{"formula": "ZrS2", "sg": "R-3m", "xc": "r2SCAN+rVV10", "mass per unit volume [g/cc]": 3.723, "average nearest-neighbour interatomic distance [Å]": 2.566, "length of lattice vector a [Å]": 3.676, "c lattice constant [Å]": 35.52, "⟨dNN⟩ (Zr site, 6-fold coordination) [Å]": 2.566, "experiment": "ZrS2 (P-3m1): density = 3.82 g/cm³ (pycnometry)"}
{"formula": "BeHg3S2Te2", "sg": "R3m", "xc": "MACE-MPA-0 (machine-learned potential)", "volume [Å^3/atom]": 28.2}
{"formula": "Ba2GaNbO6", "sg": "P4/mmm", "case": "under uniaxial strain of -2.4% in the [100] direction, other dimensions fixed", "xc": "HSE", "remark": "without LO-TO splitting", "highest phonon wavenumber at q = 0 (without LO–TO splitting) [cm^-1]": 711}
{"formula": "SnGe4Si7", "sg": "P3m1", "case": "biaxial ε∥ = +3%, (0001) plane", "xc": "GGA-PBEsol", "strain-induced change in total energy [meV atom⁻¹]": 19.98, "average in-plane stress (tensile positive) [GPa]": 4.617}
{"formula": "BF2", "sg": "Fm-3m", "xc": "RPA@r2SCAN", "energy relative to the P21/c phase [meV atom⁻¹]": 2467}
{"formula": "CuBiTe", "sg": "C2/c", "case": "in the AuBiTe lattice", "xc": "r²SCAN", "remark": "doubtful: two programs disagree under PBEsol", "⟨dNN⟩ (Cu site, 6-fold coordination) [Å]": 2.927}
{"formula": "Ag5CoSn2", "sg": "R3m", "xc": "PET-OMat-S (machine-learned potential)", "bulk modulus K [GPa]": 79}
{"formula": "Ag2SnSe2Te", "sg": "Cmc21", "case": "under 1.5 GPa", "xc": "HSE", "theoretical band gap [eV]": 0.88}
{"formula": "Sr2HfPtO6", "sg": "Fm-3m", "xc": "WC", "remark": "doubtful", "reciprocal of the direction-averaged inverse hole effective mass [mₑ]": 1.605}
{"formula": "ordered Hf0.5Zr0.5O2", "sg": "Pm", "xc": "GGA-PBEsol", "GH [GPa]": 93.15, "Young's modulus (Voigt–Reuss–Hill average) [GPa]": 247.4, "Poisson's ratio (Hill)": 0.328, "speed of sound (longitudinal, polycrystalline) [km s⁻¹]": 6.625, "transverse elastic wave velocity in the polycrystal [km s⁻¹]": 3.352}
{"formula": "Nb2Ag", "sg": "I4/mmm", "xc": "AM05", "average DOS within approximately ±0.2 eV of the Fermi level [states/eV per atom]": 0.711, "average Fermi velocity [10⁵ m/s]": 5.178}
{"formula": "GdH3", "sg": "P63/mmc", "case": "biaxial ε∥ = -2%, (0001) plane", "xc": "PBEsol+SOC", "theoretical band gap [eV]": 0.00, "experiment": "GdH3 (P-3c1): optical gap = 2.55 eV (at an unstated temperature, by optical transmission, on a film)"}
{"formula": "Au5In", "sg": "P2/m", "xc": "GGA-PBEsol", "average DOS within approximately ±0.2 eV of the Fermi level [states/eV per atom]": 0.309, "energy relative to the R32 phase [meV atom⁻¹]": 5.08}
{"formula": "ordered CdS0.8Se0.2", "sg": "I4/m", "case": "+1% [001] uniaxial strain", "xc": "r²SCAN", "median photon energy of the optical transitions [eV]": 4.843, "strain-induced change in total energy [meV atom⁻¹]": 0.550, "uniaxial stress σ (positive in tension) [GPa]": 0.990}
{"formula": "NaCl-type SrO", "case": "biaxial ε∥ = +2%, (110) plane", "xc": "GGA-PBEsol", "electron effective mass [mₑ]": 0.51, "experiment": "unstrained SrO (Fm-3m): electron mass = 0.77 m_e (polaron, Hall mobility)"}
{"formula": "SrCaRuH6", "sg": "F-43m", "xc": "revPBE0", "theoretical direct gap Eg,dir [eV]": 4.604}